When a (10-10) film of La3RuIn (about 13 Å thick (on the ordered crystal's own axes)) is calculated with BLYP, the D(E) averaged from about 0.2 eV below to about 0.2 eV above EF is 0.843 states/eV per atom.
We ran HSE12s on a (11-20)-oriented surface of TiTa2Mo6 intermetallic in P-31m, no. 162 (7.7 Å film) (remark: doubtful: it includes the strain energy of another functional's geometry) and found that its surface energy γ is 3.26 J/m².
Measurements on SrCaSn (Pnma) find a volume of 35.12 Å³/atom (diffraction). We ran PET-MAD-S 1.6 (machine-learned potential) on SrCaSn in Pnma and found that its average volume per atom is 35.1 A^3/atom.
When the (110) surface of cubic BAs in F-43m (6.8 Å film) is calculated with PET-OMAD-S (machine-learned potential), the surface energy γ is 1.61 J/m².